Simulation summary

1. beta-gallia (C2/m): PBE lattice constant a 12.46 Å, lattice constant b 3.083 Å, lattice parameter c 5.878 Å, D_calc 5.677 g/cm^3, ⟨dNN⟩ 1.888 Å, β (conventional cell) 103.7 deg [experiment: a = 4.982, c = 13.433 Å (298 K, on the paper's own axes), density 5.95 g/cm³ (β)]
2. ordered SnSe0.75S1.25 (Cm), biaxial ε∥ = +2.25%, (001) plane: PBE+D3(BJ) lattice constant a 13.21 Å, lattice constant b 7.634 Å, lattice parameter c 5.754 Å, D_calc 4.992 g/cm^3, ⟨dNN⟩ 2.645 Å, shortest Sn nearest-neighbour distance 2.616 Å
3. Na2NiV2O7 (P1): PBE+U lattice constant a 5.146 Å, lattice constant b 8.464 Å, lattice parameter c 8.464 Å
4. Cd2SnMgO4 (P4mm), at 10 GPa: PBE lattice constant a 3.895 Å, lattice parameter c 6.861 Å, D_calc 6.889 g/cm^3, ⟨dNN⟩ 2.110 Å, shortest Cd nearest-neighbour distance 2.300 Å, d_max from Cd to its first coordination shell 2.300 Å
5. ordered Ge0.25Si0.75O2 (C2): r2SCAN lattice constant a 7.058 Å, lattice constant b 7.050 Å, lattice parameter c 6.928 Å, D_calc 2.744 g/cm^3, ⟨dNN⟩ 1.626 Å, β (conventional cell) 90.22 deg
6. Ag2GaAlO4 (C2/m), at 5 GPa: PBEsol lattice constant a 11.69 Å, lattice constant b 2.865 Å, lattice parameter c 5.026 Å, D_calc 7.430 g/cm^3, ⟨dNN⟩ 2.049 Å, shortest O nearest-neighbour distance 1.911 Å
7. Fe2 O1 Se1 (R-3m): PBEsol (remark: not the ground state) lattice constant a 3.273 Å, lattice parameter c 15.93 Å, D_calc 6.966 g/cm^3, ⟨dNN⟩ 2.217 Å
8. ordered MgSn0.25Ge0.25Si0.5N2 (P1): PBE lattice constant a 5.165 Å, lattice constant b 5.544 Å, lattice parameter c 6.666 Å, D_calc 3.974 g/cm^3, ⟨dNN⟩ 1.879 Å
9. Nb1 W6 (C2/m), biaxial ε∥ = +1%, (001) plane: PBE lattice constant a 18.60 Å, lattice constant b 4.567 Å, lattice parameter c 2.744 Å, D_calc 17.13 g/cm^3, ⟨dNN⟩ 2.744 Å, shortest Nb nearest-neighbour distance 2.744 Å
10. HfNbN2 (P4/mmm): PBE lattice constant a 3.165 Å, lattice parameter c 4.485 Å, D_calc 11.07 g/cm^3, ⟨dNN⟩ 2.238 Å
11. Si2CGe (P3m1), -0.5% biaxial strain in the (0001) plane: PBEsol lattice constant a 3.361 Å, lattice parameter c 18.11 Å, D_calc 3.960 g/cm^3, ⟨dNN⟩ 2.051 Å, shortest C nearest-neighbour distance 1.894 Å, d_max from C to its first coordination shell 2.015 Å
12. ordered Zr0.5Ti0.5Si (Pmmn), external pressure of 4 GPa: PBEsol lattice constant a 3.650 Å, lattice constant b 7.391 Å, lattice parameter c 4.664 Å, D_calc 5.154 g/cm^3, ⟨dNN⟩ 2.588 Å, shortest Zr nearest-neighbour distance 2.718 Å
13. Al2 Eu2 Ga1 Ge4 (Cmce): PBE+U lattice constant a 6.033 Å, lattice constant b 15.81 Å, lattice parameter c 8.035 Å
14. LuCr6Si6 (P6/mmm): PBE lattice constant a 4.963 Å, lattice parameter c 8.077 Å
15. Al2 Ga1 Sb3 (Cc): PBEsol lattice constant a 7.533 Å, lattice constant b 13.05 Å, lattice parameter c 7.532 Å, D_calc 4.652 g/cm^3, ⟨dNN⟩ 2.656 Å, β (conventional cell) 109.4 deg
16. LuRuB (P-62m), -2% biaxial strain in the (0001) plane: PBEsol lattice constant a 6.424 Å, lattice parameter c 3.383 Å, D_calc 11.82 g/cm^3, ⟨dNN⟩ 2.434 Å, shortest Ru nearest-neighbour distance 2.320 Å, d_max from Ru to its first coordination shell 2.832 Å
17. Ga3AlN2P2 (Cm), -0.8% uniaxial strain along [010]: r2SCAN lattice constant a 13.00 Å, lattice constant b 3.476 Å, lattice parameter c 6.085 Å, D_calc 4.447 g/cm^3, ⟨dNN⟩ 2.059 Å, shortest P nearest-neighbour distance 2.244 Å
18. Hf1 Se1 Te1 (P-6m2), biaxial ε∥ = -1%, (0001) plane: rev-vdW-DF2 lattice constant a 3.705 Å, lattice parameter c 13.60 Å, D_calc 7.909 g/cm^3, ⟨dNN⟩ 2.792 Å, shortest Hf nearest-neighbour distance 2.711 Å, d_max from Hf to its first coordination shell 2.872 Å
19. ordered Mg0.5Zn0.5O (P-4m2), biaxial ε∥ = +1.5%, (001) plane: PBE lattice constant a 3.333 Å, lattice parameter c 4.443 Å, D_calc 4.093 g/cm^3, ⟨dNN⟩ 1.997 Å, shortest Mg nearest-neighbour distance 1.991 Å, d_max from Mg to its first coordination shell 1.991 Å
20. KInOSe (Pmm2), +2.4% uniaxial strain along [100]: PBEsol lattice constant a 3.670 Å, lattice constant b 4.192 Å, lattice parameter c 6.741 Å, D_calc 3.985 g/cm^3, ⟨dNN⟩ 2.364 Å, shortest In nearest-neighbour distance 2.140 Å
21. LaYC2I2 (Cm), +2.4% biaxial strain in the (001) plane: PBE+D3(BJ) lattice constant a 7.560 Å, lattice constant b 4.064 Å, lattice parameter c 10.38 Å, D_calc 5.272 g/cm^3, ⟨dNN⟩ 2.311 Å, shortest La nearest-neighbour distance 2.507 Å
22. Ru2Hg2O7 pyrochlore: PBE lattice constant a 10.29 Å, D_calc 8.713 g/cm^3, ⟨dNN⟩ 2.018 Å [experiment: a = 10.201 Å (293 K, diffraction)]
23. Si2N2O (Cmc21), -2.4% biaxial strain in the (001) plane: PBEsol lattice constant a 8.716 Å, lattice constant b 5.388 Å, lattice parameter c 4.888 Å, D_calc 2.899 g/cm^3, ⟨dNN⟩ 1.663 Å, shortest Si nearest-neighbour distance 1.625 Å [experiment: Si2N2O (Cmc21): a = 8.843, b = 5.473, c = 4.835 Å (diffraction, on the paper's own axes); unstrained Si2N2O (sinoite, Cmc21): density 2.84 g/cm³ (calculated from X-ray cell)]
24. HfZr3C4 (C2/m), -3% biaxial strain in the (010) plane: PBE lattice constant a 10.68 Å, lattice constant b 3.376 Å, lattice parameter c 5.577 Å, D_calc 8.390 g/cm^3, ⟨dNN⟩ 2.273 Å, shortest Zr nearest-neighbour distance 2.277 Å